PBEsol gives orthorhombic V3Mn3Sn2 intermetallic (#38) (under biaxial strain of +0.8% in the (001) plane) a lattice parameter a of 4.389 angstrom, a unit-cell parameter b of 5.573 angstrom, a c lattice constant of 9.340 angstrom, a ρ of 8.069 g/cm3, an average nearest-neighbour interatomic distance of 2.415 angstrom and a minimum distance from Mn to its nearest neighbors of 2.302 angstrom. r2SCAN+D3(BJ) gives NbMo2S3Se3 (P3m1) (+0.75% biaxial strain in the (0001) plane) a lattice parameter a of 3.317 angstrom, a c lattice constant of 18.55 angstrom, a ρ of 5.804 g/cm3, an average nearest-neighbour interatomic distance of 2.472 angstrom, a minimum distance from Nb to its nearest neighbors of 2.451 angstrom and a longest Nb bond length in the first coordination shell of 2.579 angstrom. PBE gives orthorhombic ScY2AsN4 (#25) a lattice parameter a of 3.923 angstrom, a unit-cell parameter b of 4.760 angstrom, a c lattice constant of 6.686 angstrom, a ρ of 4.704 g/cm3, an average nearest-neighbour interatomic distance of 2.211 angstrom and a minimum distance from N to its nearest neighbors of 2.169 angstrom. r2SCAN+D3(BJ) gives orthorhombic niobium tungsten molybdenum sulfide (NbWMo2S8) (#44) (under biaxial strain of -0.5% in the (010) plane) a lattice parameter a of 3.196 angstrom, a unit-cell parameter b of 24.47 angstrom, a c lattice constant of 5.543 angstrom, a ρ of 5.555 g/cm3, an average nearest-neighbour interatomic distance of 2.406 angstrom and a minimum distance from S to its nearest neighbors of 2.397 angstrom. PBE predicts that monoclinic tungsten chromium oxide (WCr3O8) (#6) (under biaxial strain of -1.5% in the (001) plane) has a lattice parameter a of 4.752 angstrom, a unit-cell parameter b of 2.897 angstrom, a c lattice constant of 9.649 angstrom, a ρ of 5.849 g/cm3, an average nearest-neighbour interatomic distance of 1.901 angstrom and a minimum distance from O to its nearest neighbors of 1.844 angstrom. PBEsol predicts that trigonal indium gallium nitride (InGa2N3) (#156) (under biaxial strain of +2% in the (0001) plane) has a lattice parameter a of 3.357 angstrom, a c lattice constant of 16.03 angstrom, a ρ of 6.288 g/cm3, an average nearest-neighbour interatomic distance of 1.981 angstrom, a minimum distance from Ga to its nearest neighbors of 1.931 angstrom and a longest Ga bond length in the first coordination shell of 2.023 angstrom. PBEsol predicts that a freestanding sheet of BiSb5Se3Te6 (uniaxial ε = -1.5% along the shortest lattice translation) has a lattice parameter a of 4.112 angstrom, a unit-cell parameter b of 21.81 angstrom, an average nearest-neighbour interatomic distance of 2.965 angstrom, a separation of the outermost nuclei along the surface normal of 7.150 angstrom, a minimum distance from Se to its nearest neighbors of 2.979 angstrom and a longest Se bond length in the first coordination shell of 3.037 angstrom. PBEsol predicts that orthorhombic Cu2NiSn intermetallic (#38) (under biaxial strain of +1% in the (001) plane) has a lattice parameter a of 4.295 angstrom, a unit-cell parameter b of 5.484 angstrom, a c lattice constant of 9.113 angstrom, a ρ of 9.423 g/cm3, an average nearest-neighbour interatomic distance of 2.562 angstrom and a minimum distance from Sn to its nearest neighbors of 2.647 angstrom. PBE+U gives orthorhombic strontium calcium cobalt oxide (SrCaCo4O8) (#44) a lattice parameter a of 8.058 angstrom, a unit-cell parameter b of 9.270 angstrom and a c lattice constant of 5.127 angstrom. r²SCAN predicts that tetragonal SeMoO6 (#123) (at 2.5 GPa) has a lattice parameter a of 3.704 angstrom, a c lattice constant of 7.291 angstrom, a ρ of 4.498 g/cm3, an average nearest-neighbour interatomic distance of 1.818 angstrom and an average nearest-neighbor distance at the 6-coordinate Se site of 1.822 angstrom. PBEsol gives NaLi2H3 (P-3m1) (-1% uniaxial strain along [11-20]) a lattice parameter a of 3.023 angstrom, a c lattice constant of 7.433 angstrom, a ρ of 1.133 g/cm3, an average nearest-neighbour interatomic distance of 2.099 angstrom, a minimum distance from Li to its nearest neighbors of 2.063 angstrom and a longest Li bond length in the first coordination shell of 2.088 angstrom. r²SCAN predicts that tetragonal ZnAu2SiS4 (#121) (at 6 GPa) has a lattice parameter a of 5.142 angstrom, a c lattice constant of 11.59 angstrom, a ρ of 6.674 g/cm3, an average nearest-neighbour interatomic distance of 2.225 angstrom, a minimum distance from Zn to its nearest neighbors of 2.298 angstrom and a longest Zn bond length in the first coordination shell of 2.298 angstrom. PBE gives orthorhombic ordered Ge0.25Si0.75O2 (#65) (under biaxial strain of +1.5% in the (010) plane) a lattice parameter a of 6.140 angstrom, a unit-cell parameter b of 6.076 angstrom, a c lattice constant of 5.577 angstrom, a ρ of 4.547 g/cm3, an average nearest-neighbour interatomic distance of 1.807 angstrom and a minimum distance from Ge to its nearest neighbors of 1.896 angstrom. PBE+D3(BJ) predicts that Sn2S3Se (P3m1) (at 1.5 GPa) has a lattice parameter a of 3.689 angstrom, a c lattice constant of 11.35 angstrom, a ρ of 5.119 g/cm3, an average nearest-neighbour interatomic distance of 2.602 angstrom, a minimum distance from Se to its nearest neighbors of 2.682 angstrom and a longest Se bond length in the first coordination shell of 2.682 angstrom. Experimentally, Hf0.5Ti0.5O2 (Pbcn) has a density of 7.21 g/cm³. PBEsol predicts that monoclinic ordered Hf0.5Ti0.5O2 (#11) has a lattice parameter a of 6.174 angstrom, a unit-cell parameter b of 3.850 angstrom, a c lattice constant of 9.294 angstrom, a ρ of 4.367 g/cm3, an average nearest-neighbour interatomic distance of 1.880 angstrom and a β (conventional cell) of 91.42 degrees. PBE predicts that monoclinic ordered Ge0.5Si0.5O2 (#5) (under biaxial strain of +1% in the (010) plane) has a lattice parameter a of 9.086 angstrom, a unit-cell parameter b of 5.085 angstrom, a c lattice constant of 8.576 angstrom, a ρ of 2.762 g/cm3, an average nearest-neighbour interatomic distance of 1.683 angstrom and a minimum distance from O to its nearest neighbors of 1.623 angstrom. PBEsol gives orthorhombic ordered In0.5Al0.5Sb (#31) (under biaxial strain of -1.5% in the (100) plane) a lattice parameter a of 4.526 angstrom, a unit-cell parameter b of 7.616 angstrom, a c lattice constant of 7.240 angstrom, a ρ of 5.127 g/cm3, an average nearest-neighbour interatomic distance of 2.681 angstrom and a minimum distance from In to its nearest neighbors of 2.783 angstrom. PBE+U gives tetragonal gadolinium cobalt osmium germanide (Gd2Co3OsGe4) (#115) a lattice parameter a of 4.093 angstrom and a c lattice constant of 10.05 angstrom. PBEsol gives tetragonal GeBi2S2Te2 (#119) a lattice parameter a of 5.913 angstrom, a c lattice constant of 10.89 angstrom, a ρ of 7.064 g/cm3 and an average nearest-neighbour interatomic distance of 2.806 angstrom. In experiments on unstrained Mg3Sb2 (P-3m1), the density is 4.088 g/cm³ (298 K). In experiments on unstrained Mg3Sb2 (trigonal, CaAl2Si2-type, P-3m1), a = 4.562, c = 7.229 Å (299.45 K, synchrotron powder XRD). r²SCAN gives trigonal trimagnesium diantimonide (under biaxial strain of +1% in the (11-20) plane) a lattice parameter a of 4.593 angstrom, a c lattice constant of 7.316 angstrom, a ρ of 3.965 g/cm3, an average nearest-neighbour interatomic distance of 2.883 angstrom, a minimum distance from Sb to its nearest neighbors of 2.826 angstrom and a longest Sb bond length in the first coordination shell of 3.156 angstrom. PBE predicts that tetragonal ordered Hf0.4Zr0.6O2 (#139) (under biaxial strain of +1.5% in the (001) plane) has a lattice parameter a of 3.660 angstrom, a c lattice constant of 25.37 angstrom, a ρ of 7.726 g/cm3, an average nearest-neighbour interatomic distance of 2.223 angstrom, a minimum distance from O to its nearest neighbors of 2.220 angstrom and a longest O bond length in the first coordination shell of 2.232 angstrom. PBE gives orthorhombic titanium orthosilicate (#65) (under biaxial strain of +0.8% in the (001) plane) a lattice parameter a of 6.346 angstrom, a unit-cell parameter b of 6.411 angstrom, a c lattice constant of 2.793 angstrom, a ρ of 4.090 g/cm3, an average nearest-neighbour interatomic distance of 1.845 angstrom and a minimum distance from Ti to its nearest neighbors of 1.927 angstrom. PBEsol predicts that tetragonal Ag4FCl3 (#123) (under biaxial strain of +0.5% in the (110) plane) has a lattice parameter a of 3.798 angstrom, a c lattice constant of 10.49 angstrom, a ρ of 6.110 g/cm3, an average nearest-neighbour interatomic distance of 2.493 angstrom, a minimum distance from F to its nearest neighbors of 2.376 angstrom and a longest F bond length in the first coordination shell of 2.376 angstrom. PBE gives monoclinic silver copper manganese arsenide (AgCuMn2As2) (#6) a lattice parameter a of 7.154 angstrom, a unit-cell parameter b of 3.626 angstrom, a c lattice constant of 7.908 angstrom, a ρ of 7.422 g/cm3, an average nearest-neighbour interatomic distance of 2.497 angstrom and a β (conventional cell) of 109.9 degrees.